At the optB86b-vdW level, a neutral H interstitial in TiPtSe3Te (P3m1) (24-atom cell) shows a N(E) within ~0.4 eV of EF of 0.519 states/eV per atom.
At the HSE06 level, chalcopyrite-type CuPN2 shows a lattice constant a of 4.483 Å and a unit-cell parameter c of 7.621 Å. As measured, it has a = 4.503, c = 7.616 Å (powder X-ray diffraction).